GaAlAsSb (#25) / PW91 / E_form -0.29 eV per atom
Ge₂Sn₂S₃Te (#47) / DFT (PBE) / calculated bandgap energy 0.00 eV
Ge₄Se₃S (#221) / rSCAN / Hill shear modulus 50.41 GPa / VRH Young's modulus 119.9 GPa / elastic modulus C11 176.0 GPa / elastic modulus C12 8.53 GPa / elastic modulus C44 35.43 GPa / ν_VRH 0.189
SnGe2SeTe2 (P3m1), -0.75% biaxial strain in the (0001) plane / HSE06@PBE / calculated direct band gap 0.530 eV
TaSi5Ge6 (P-4m2) / DFT (PBE) (remark: doubtful: it includes the strain energy of another functional's geometry) / E_form 0.28 eV per atom
Li₂TaNbS₆ (#148) / DFT (PBEsol) / atomic volume 18.4 Å³ per atom
hafnium silicate (HfSiO₄) (#119), -1.5% equibiaxial strain in (001) / RPBE / elastic strain energy 4.998 meV atom⁻¹ / avg. in-plane stress (+ = tension) -4.553 GPa
LaRu₃Si₂ (#191), pressurized to 4 GPa / DFT (PBE) / atomic volume 16.5 Å³ per atom [observed: LaRu3Si2 (P63/m) at ambient pressure: volume = 16.55 Å³/atom (diffraction)]